Computed values

| formula | space group | case | functional | remark | cell volume per atom [Å3/atom] | lab value |
|---|---|---|---|---|---|---|
| SnPt2S3Se3 | P3m1 | - | r²SCAN+D3(BJ) | - | 21.3 | - |
| GaAsP2Se6 | R3 | - | vdW-DF-cx | - | 25.0 | - |
| PbGe3Se4 | Cm | under biaxial strain of +1% in the (010) plane | GGA-PBEsol | - | 24.0 | - |
| ordered Ni2Ge0.5Si0.5 | Pmmn | uniaxially strained by +0.8% along [010] | GGA-PBE | - | 11.5 | - |
| Ba2TiSnO6 | Fm-3m | - | PBEsol+U | - | 13.5 | - |
| NaZnHBr2 | Pmmm | at 5 GPa | MACE-MPA-0 (machine-learned potential) | - | 18.1 | - |
| Co4Hf4Si7 | I4/mmm | -1% biaxial strain in the (001) plane | GGA-PBE | - | 13.7 | - |
| fluorite calcium difluoride | - | under biaxial strain of -3% in the (001) plane | GGA-PBEsol | - | 12.8 | unstrained CaF2 (Fm-3m): volume 13.59 Å³/atom (298 K, diffraction) |
| CsAu3NI | P3m1 | - | PET-OMAD-S (machine-learned potential) | - | 31.7 | - |
| ordered ZnS0.5Te0.5 | P-4m2 | under biaxial strain of -1% in the (001) plane | GGA-PBEsol | - | 23.1 | - |
| BiVS4 | P-6m2 | - | PBE+D3(BJ) | - | 20.1 | - |
| TiSi2N4 | Pm | at 10 GPa | GFN1-xTB (tight binding) | doubtful: it relaxed to a cell whose proportions differ from the given one's by over 8% | 9.8 | - |
| HfTi7Si8 | Pm | +0.5% uniaxial strain along [010] | GGA-PBEsol | - | 14.8 | - |
| iridium(IV) selenide (IrSe2) | P-3m1 | under biaxial strain of +2.4% in the (0001) plane | PBE+D3(BJ) | - | 20.0 | unstrained IrSe2 (Pnma): volume 19.35 Å³/atom (diffraction) |
| K2ZrMoO6 | P4/mmm | at 4 GPa | GGA-PBE | - | 13.3 | - |
| ordered Sn0.25Ge0.25Si0.5O2 | P3m1 | - | rigid-ion Morse (force field) | - | 20.6 | - |
| HfW3Mo2N6 | C2/m | at 6 GPa | SevenNet-l3i5 (machine-learned potential) | - | 10.3 | - |
| Ni2Al | P-3m1 | - | LDA | - | 10.9 | - |
| WO | Pm-3m | - | r²SCAN | - | 11.6 | - |
| VFeN2 | P-4m2 | -1% uniaxial strain along [100] | MACE-MPA-0 (machine-learned potential) | - | 9.8 | - |
| TiRu3O8 | C2/m | uniaxially strained by -1% along [001] | optB88-vdW | - | 10.7 | - |
| CoAl | P213 | - | PET-MAD-S 1.6 (machine-learned potential) | - | 11.8 | - |
| calcium sulphate (CaSO4) | F-43m | uniaxially strained by +2% along [111] | GGA-PBE | - | 25.9 | unstrained CaSO4 (Cmcm): volume 12.72 Å³/atom (diffraction) |
| Ti2CoAl3 | P4mm | at 7.5 GPa | WC | - | 13.8 | - |